DFT results

| compound | space group | method | modulus of rigidity [GPa] | Young's modulus [GPa] | experiment |
|---|---|---|---|---|---|
| LaIrGe₃ | I4mm, No. 107 | r2SCAN meta-GGA | 55 | 142 | - |
| YAlO₃ perovskite | - | r²SCAN+U | 125 | 314 | - |
| CdMoN₂ | P6₃/mmc, No. 194 | r2SCAN meta-GGA | 88 | 233 | - |
| β-ZnP₂ | - | r2SCAN meta-GGA | 47 | 117 | ZnP2 (P43212): shear modulus 39.3 GPa (by ultrasound, on a single crystal) |
| HfSi₂O₆ | C2/c, No. 15 | GGA-PBEsol | 57 | 143 | - |
| Sb₂SeBr | R3̄m, No. 166 | r²SCAN+rVV10 | 13 | 33 | - |
| CuFeV₄O₁₂ | C2, No. 5 | r²SCAN+U | 29 | 76 | - |
| Ni3Fe2(SeO3)6·2H2O | P-1 | r²SCAN+U | 29 | 72 | - |